DFT results

[HLE17] Te₄Sb₃AsCl₄ (Cm), biaxial ε_∥ = -1%, (001) plane: calculated VBM–CBM gap = 1.1 eV
[r2SCAN+D3(BJ)] SiC (Cmmm), at 6 GPa: average volume per atom = 14 Å3/atom; vs measured: SiC (R3m) at ambient pressure: volume = 10.35 Å³/atom (diffraction)